With HSE06, we obtain for tetragonal double perovskite Sr2GaSbO6 a calculated band gap of 3.21 eV. When it is measured, the band gap is 3.52 eV (powder, 295 K, diffuse reflectance).